Calculated properties

Crystal; Symmetry; Method; Result; experiment
WB2P4; P63mc; r2SCAN; "shear modulus μ 130 GPa; elastic modulus 307 GPa"; -
ZrTi2Ge; Cmcm; r2SCAN; "volumetric mass density 5.97 g/cm³; energy relative to competing phases 3 meV/atom; cohesive energy per atom 5.35 eV/atom; total density of states (TDOS) at EF 0.69 per eV per atom"; -
Li2SnS3; Imm2; r2SCAN+rVV10; V/N 21.7 Å³/atom; Li2SnS3 (C2/c): volume 18.06 Å³/atom (296 K, diffraction)
Hf2Nb2C3; P4/mmm; r2SCAN; formation enthalpy -0.68 eV/atom; -